HISS run on La3YSc4Sb4 (I4mm) finished: theoretical band gap = 0.00 eV
PBEsol run on Pt8NiPd (P4/m), +1.6% biaxial strain in the (001) plane finished: volume = 14.7 Å³/atom
HSE06 run on cubic Ti2NbPt (#225) finished: elastic constant C44 = 32.98 GPa, Poisson's ratio (Hill average) = 0.383, longitudinal speed of sound in a polycrystal = 4.987 km/s, transverse speed of sound in a polycrystal = 2.173 km/s, elastic Debye temperature = 291.5 K
PBEsol+DMFT run on hexagonal YPd2Al (#194), +3.38% shear strain between [11-20] and [1-100] finished: theoretical band gap = 0.00 eV
TASK run on tetragonal TlInSeBr6 (#82) (remark: doubtful) finished: hole mass (harmonic mean over directions) = 1.474 m_e
HSE06 run on tetragonal AgAuAl2Se4 (#82) finished: formation energy = -0.68 eV/atom
PBEsol run on AgIn (P63/mmc) finished: theoretical band gap = 0.00 eV
optB86b-vdW run on monoclinic FrInS2 (#15) finished: volume = 34.3 Å³/atom
r²SCAN run on MgAg2SnS4 (I-42m) finished: density = 4.231 g/cm³, mean distance to the nearest neighbour = 2.458 Å, lattice constant a = 5.656 Å, lattice constant c = 11.95 Å, mean distance from the S site to its 4 nearest neighbours = 2.497 Å
HSEsol run on tetragonal CaFAt (#129) finished: theoretical band gap = 3.77 eV
PBEsol run on RuNi2Cu (P-6m2) finished: elastic Debye temperature = 451.1 K
GW (G0W0@PBE) run on CClN (Pmmn), at 3 GPa finished: theoretical smallest direct gap = 8.783 eV
HISS run on Ba2SnS4 (Ama2) finished: volume = 30.4 Å³/atom; vs experiment: Ba2SnS4 (Pna21): volume = 29.54 Å³/atom (diffraction)
HSE06 run on LN-type ZnTiO3, +1.5% biaxial strain in the (0001) plane finished: theoretical smallest direct gap = 4.650 eV; vs experiment: unstrained ZnTiO3 (R-3): band gap = 3.1 eV
r2SCAN+D3(BJ)-ATM run on tetragonal InBiV2O8 (#119) finished: formation energy = -2.15 eV/atom
LDA run on cubic WSi (#198) finished: volume = 14.1 Å³/atom
PET-OMat-S (machine-learned potential) run on L-Mg2NF finished: mean lattice thermal conductivity at 300 K = 12.73 W/(m K), lattice thermal conductivity across the c axis at 300 K = 14.58 W/(m K), lattice thermal conductivity along the c axis at 300 K = 9.015 W/(m K), mean lattice thermal conductivity at 300 K with a single isotope of each element = 12.95 W/(m K)
HSE06 run on V3B4 (Immm), on the lattice of Mo3B4 finished: theoretical band gap = 0.00 eV
PBEsol run on orthorhombic CaMg2CdO4 (#65), -1.5% biaxial strain in the (001) plane finished: lowest optical phonon at the zone centre (negative if imaginary) = 136.0 cm⁻¹, mean electronic relative permittivity = 4.084, long-wavelength refractive index (mean over directions) = 2.021
r2SCANh run on hexagonal AgLaO2 (#194) finished: theoretical smallest direct gap = 3.065 eV
r2SCAN+rVV10 run on trigonal InGeCrF6 (#143), +1.5% uniaxial strain along [11-20] (remark: doubtful) finished: volume = 15.8 Å³/atom
PET-OMat-S (machine-learned potential) run on orthorhombic Ba4Pd4Te3Se (#44), +2% biaxial strain in the (010) plane finished: energy relative to the unstrained cell = 8.600 meV/atom, mean in-plane stress, positive in tension = 2.268 GPa
GW (G0W0@r2SCAN) run on orthorhombic InVO4 finished: theoretical band gap = 5.27 eV
r2SCAN-L run on tetragonal V2Sn (#139), at 6 GPa finished: density of states within about 0.2 eV of the Fermi level = 0.664 states/eV per atom, mean Fermi velocity = 3.211 10⁵ m/s
MACE-MPA-0 (machine-learned potential) run on orthorhombic Ti3NiPd2Ge3 (#38), +4.5% uniaxial strain along [100], other dimensions held finished: energy relative to the unstrained cell = 19.44 meV/atom, uniaxial stress, positive in tension = 8.718 GPa
HSE06 run on cubic AuSnSb (#216) finished: formation energy = 0.01 eV/atom
r²SCAN run on triclinic Bi4O7 (#2), +2% biaxial strain in the (001) plane, other dimensions held (remark: without LO-TO splitting) finished: highest zone-center phonon frequency = 638 cm-1
HSEsol run on tetragonal K3O4Br (#139) finished: density of states within about 0.2 eV of the Fermi level = 1.172 states/eV per atom
PBEsol+DMFT run on tetragonal CoGa2Se4 (#121), +1.5% biaxial strain in the (001) plane, other dimensions held finished: theoretical band gap = 1.40 eV
r2SCAN+D3(BJ) run on trigonal CsGeSbI6 (#149) finished: lowest optical phonon at the zone centre (negative if imaginary) = 19.28 cm⁻¹, mean electronic relative permittivity = 4.556, long-wavelength refractive index (mean over directions) = 2.135
PBEsol run on ScZrAu6 (P4/mmm) finished: bulk modulus = 147 GPa
PBEsol+U run on orthorhombic KScTi2O6 (#44) finished: theoretical band gap = 2.65 eV